Within RPBE+D3, the (11-20) surface of trigonal BaSi2 (P-3m1) (6.1 Å film) (remark: doubtful: it includes the strain energy of another functional's geometry) is found to have a surface formation energy of 0.56 J m⁻².
ZrCuSiAs (P4/nmm) was studied in DFT-PBE, where its N(E) within ~0.4 eV of E_F equals 0.197 states/eV per atom.
Within DFT-PBEsol, TiCo₂Al₂ (110) (I4mm) (thickness t = 7.9 Å) is found to have an average nearest-neighbor distance of 2.400 Å, a slab thickness between the outermost nuclei of 6.245 Å and a shortest nearest-neighbor distance of 2.360 Å.
A neutral N vacancy (next to 3 Si) in GeSi5N8 (I-4) (28-atom cell) was studied in hybrid DFT (HSE06), where its calculated largest eigenvalue gap in the neighborhood of the Fermi level equals 2.033 eV and its calculated energy separation between the highest filled and lowest empty states equals 0.000 eV.
fluorite CaF₂ was studied in DFT-PBEsol, where its average ε_∞ equals 2.315, its directionally averaged long-wavelength refractive index equals 1.522 and its birefringence n_∥ − n_⊥ relative to the optic axis equals 0.000. When it is measured, the electronic permittivity is 2.06 (fluorite, above 10^12 Hz) and the refractive index is 1.434 (fluorite, visible light). When CaF2 (Fm-3m) is measured, the size of the birefringence is 0.0025 (evaporated film, from columnar microstructure, optic axis normal to film).
Within DFT-PBEsol, WNi (110) (P4/mmm) (thickness t = 7.5 Å) is found to have a N(E) within ~0.2 eV of E_F of 0.935 states/eV per atom.
A chlorine atom occupying a sulfur lattice site (Cl_S) (site 3 of 4) in ordered In₀.₂₅Ga₀.₇₅S (P3m1) (site fraction 1/16) was studied in r2SCAN+D3(BJ) (remark: doubtful: the moment doesn't fit the electron count, so bands are partly filled on this k-mesh), where its M_tot per cell equals 0.556 Bohr magnetons and its largest on-site spin moment equals 0.073 Bohr magnetons.
Within DFT (r2SCAN), Cd₃Se₂S (100) (Imm2) (thickness t = 4.3 Å) (remark: doubtful: it includes the strain energy of another functional's geometry) is found to have a surface formation energy of 0.32 J m⁻².
A neutral silicon vacancy (V_Si) in Zn₂SiO₄-II (periodic cell with 28 atoms) was studied in HSE06@PBE, where its calculated energy separation between the highest filled and lowest empty states equals 1.987 eV, its M_tot per cell equals 4 Bohr magnetons and its largest on-site spin moment equals 0.479 Bohr magnetons.
A neutral niobium vacancy (V_Nb) in rocksalt NbC (supercell of 54 atoms, under carbon-rich conditions) was studied in DFT (r2SCAN) (remark: doubtful), where its E_f equals 2.74 eV.
Within DFT-PBE, ordered Ge₀.₅Si₀.₅O₂ (110) (I4₁md) (thickness t = 6.5 Å) is found to have an ionization potential of 8.41 eV.
A (101̄0)-oriented slab of TiCrSb₂ (about 14 Å thick, with bismuth in place of the outermost antimony) was studied in DFT (r2SCAN) (remark: doubtful), where its magnetic moment equals 0.64 μB per atom.
MgZnSn₂O₆ (R3) was studied in MACE-MPA-0 (machine-learned potential), where its K_0 equals 147 GPa.
Within revPBE, Pd₂Au (001) (Cmcm) (thickness t = 9.9 Å) (remark: doubtful: it includes the strain energy of another functional's geometry) is found to have a surface formation energy of 1.21 J m⁻².
The (101) surface of CuO (P42/mmc) (7.7 Å film) was studied in DFT-PBE, where its surface formation energy equals 0.58 J m⁻².
Within DFT (r2SCAN), a tin atom occupying a zirconium lattice site (Sn_Zr) (6-fold site) in Zr₄Ni₂N (Fd3̄m) (site fraction 1/16) is found to have an a-axis lattice constant of 12.16 Å, an average distance from the impurity site to the 6 nearest atoms of 2.692 Å and a ΔV_atom/V_atom of -0.578 %.
ordered Sn₀.₂₅Si₀.₂₅Ge₀.₅ (P4̄m2) was studied in DFT-PBE, where its volume equals 25.7 Å³ per atom.
Within DFT-PBE, a neutral scandium vacancy (V_Sc) (site 4 of 4) in YSc₄Al₂N₇ (Cm) (periodic cell with 42 atoms) is found to have a largest on-site spin moment of 0.179 Bohr magnetons.
WSiC₂ (R3m) was studied in DFT-PBE, where its enthalpy of formation equals 0.27 eV/atom.
Within PBEsol+D3, 4H-ZnS (101̄0) (thickness t = 10.0 Å) is found to have an electron affinity χ of 3.81 eV. As measured, ZnS (zincblende, F-43m) has an electron affinity of 3.9 eV.
GeSi₅ (Imm2) was studied in PBE0@PBE, where its calculated direct band gap equals 2.272 eV.
A fluorine atom occupying an oxygen lattice site (F_O) (4-fold site) in hexagonal La₂O₃ (site fraction 1/18) was studied in DFT-PBEsol, where its calculated largest eigenvalue gap in the neighborhood of the Fermi level equals 3.794 eV and its calculated energy separation between the highest filled and lowest empty states equals 0.000 eV. Experiment gives undoped La2O3 (P-3m1) a band gap of 5.4 eV (single crystal, optical absorption edge).
The (010) surface of MnP-type ZrTe (Pnma) (7.5 Å film) was studied in DFT-PBEsol, where its surface formation energy equals 1.09 J m⁻².
A phosphorus atom occupying a tellurium lattice site (P_Te) in SnSiTe (P4/nmm) (site fraction 1/8) was studied in rVV10, where its substitution energy E_sub equals 0.75 eV.